First-principles data

Formula	Space group	System	Theory	Result	experimental value
rhombohedral Sc4Al3N7 (scandium aluminum nitride)	R-3m	-1.5% equibiaxial strain in (0001)	PBEsol	effective mass of electrons 0.33 mₑ	-
orthorhombic intermetallic MnCoPtPd	Pmmm	-	r2SCAN	magnetic moment 1.65 Bohr magnetons per atom	-
low quartz (SiO2)	-	-	WC	calculated minimum vertical band gap 6.101 eV	SiO2 (P42/mnm): optical gap = 8.75 eV (single crystal, 290 K, optical absorption threshold)
orthorhombic RuCoNiSi6 (ruthenium cobalt nickel silicide)	Imm2	-	PBEsol	formation energy -0.47 eV atom⁻¹	-
orthorhombic KZnMnF6 (potassium zinc manganese fluoride)	Imma	-	PBE+U	unit cell dimension a 7.208 Å; length of lattice vector b 7.786 Å; lattice parameter c 10.23 Å	-
L12 AgAu3	-	+1.5% equibiaxial strain in (001)	PBE	density of electronic states g(E) within roughly 0.2 eV on either side of the Fermi level 0.254 states/eV per atom; average Fermi velocity 10.18 10⁵ m/s	-
C15 ZrMo2	-	-	LDA	density of electronic states g(E) within roughly 0.2 eV on either side of the Fermi level 0.544 states/eV per atom	-
CaF2-type NiSi2	-	-	PBEsol	density of electronic states g(E) within roughly 0.2 eV on either side of the Fermi level 0.304 states/eV per atom; average Fermi velocity 6.776 10⁵ m/s	-
monoclinic WMoSi4 (tungsten molybdenum silicide)	P2	biaxially strained by +2% in the (001) plane, cell otherwise fixed	PBE	calculated energy gap 0.00 eV	-
wurtzite MgTe	P63mc	-	MACE-MPA-0 (machine-learned potential)	B_0 34 GPa	-
orthorhombic Pd2Ge (palladium germanide)	Pnma	-	PW91	calculated energy gap 0.00 eV	-
orthorhombic ZrNbSiGe	Pmm2	-	PET-OMAD-S (machine-learned potential)	average volume per atom 17.2 Å3/atom	-